crystal, space group, case, theory, remark, result, experiment
InLiS, Pma2, -, rVV10, -, "near-Fermi-level density of states (DOS, window half-width ≈ 0.4 eV) 0.242 states/eV per atom", -
tetragonal Hg₄MgS₅, I-4m2, -, MACE-MPA-0 (machine-learned potential), -, elastic stiffness c44 24.62 GPa; Poisson's ratio (Hill) 0.356; longitudinal acoustic velocity (polycrystalline average) 3.352 km/s; transverse elastic wave velocity in the polycrystal 1.585 km/s; θD^el 178.5 K, -
tetragonal V₂CN, P4/mmm, -1.6% biaxial strain in the (110) plane, DFT-LDA, -, atomic volume 8 A^3/atom, -
rhombohedral GaV₃Ta₃Ge, R3, +1.5% biaxial strain in the (10-10) plane, r2SCAN meta-GGA, -, "near-Fermi-level density of states (DOS, window half-width ≈ 0.2 eV) 1.352 states/eV per atom", -
trigonal Ir₂CoSi₆, P-3m1, on the lattice of CoNi2Si6, DFT (PBE), -, "near-Fermi-level density of states (DOS, window half-width ≈ 0.2 eV) 0.295 states/eV per atom", -
monoclinic AlTi₄SiC₂, Pm, at 10 GPa, DFT (PBE), -, atomic volume 13 A^3/atom, -
MoSeTe, -, 2D sheet, DFT (PBEsol), without LO-TO splitting, top zone-centre optical mode 323 cm-1, -
IrPtGe2, Pmn21, -, DFT-LDA, -, computed band gap 0.0 eV, -
K2NiF4-type SnBa₂O₄, -, +3% biaxial strain in the (001) plane, rigid-ion Morse (force field), -, strain energy Es 17.61 meV atom⁻¹; half-trace of the in-plane stress tensor (compression negative) 5.362 GPa, -
orthorhombic NbGaO₄, Cmmm, -, DFT (PBE), -, reciprocal of the direction-averaged inverse hole effective mass 1.853 m_e, -
monoclinic Pb₂TeSeO₆, Pm, -2% uniaxial strain along [010], DFT (PBEsol), -, "strain energy Es 1.577 meV atom⁻¹; uniaxial stress (+ tensile, − compressive) -1.412 GPa", -
MoReS3Se, P-6m2, +2% biaxial strain in the (0001) plane, PBE+D3(BJ), -, atomic volume 18 A^3/atom, -
orthorhombic MnPdPtCo, Pmmm, -2.4% uniaxial strain along [010], DFT (PBE), -, longest Co–neighbour distance in the first coordination sphere 2.717 Å; average strain perpendicular to the loading direction 0.933 %, -
hexagonal TaN, P6₃/mmc, -, PET-OMAD-S (machine-learned potential), without LO-TO splitting, top zone-centre optical mode 663 cm-1, -
rhombohedral GaIn₆Sb₇, R3m, -, DFT (PBEsol), doubtful, "near-Fermi-level density of states (DOS, window half-width ≈ 0.4 eV) 0.063 states/eV per atom", -
monoclinic W₂Zn₃Mg₃N₈, Pm, "+3% biaxial strain in the (001) plane, other dimensions held", DFT (PBE), -, reciprocal of the direction-averaged inverse hole effective mass 1.359 m_e, -
hexagonal Co₆MoW, P-6m2, -, EAM (force field), -, atomic volume 12 A^3/atom, -
Mo3Pd, Pm-3m, -, MACE-MPA-0 (machine-learned potential), -, longitudinal acoustic velocity (polycrystalline average) 5.451 km/s; transverse elastic wave velocity in the polycrystal 2.308 km/s; θD^el 310.8 K, -
cubic LaK₃I₆, Fm-3m, on the lattice of K3LaBr6, DFT (PBEsol), -, computed Eg^dir 3.180 eV, -
hexagonal InNi₂, -, -, LAK, -, atomic volume 14 A^3/atom, volume 13.56 Å³/atom (diffraction)
NaCl-type VH, -, -, DFT (PBEsol), -, atomic volume 7 A^3/atom, -
Sn3GeSi, R3m, -, GFN1-xTB (tight binding), -, atomic volume 29 A^3/atom, -
rhombohedral Cr₂YLaO₆, R3, at 5 GPa, HSE06 hybrid DFT, -, computed Eg^dir 4.522 eV; maximum local spin moment 2.791 μB, -
hexagonal IrCeAs, P6₃/mmc, -, PET-OMat-S (machine-learned potential), without LO-TO splitting, top zone-centre optical mode 228 cm-1, -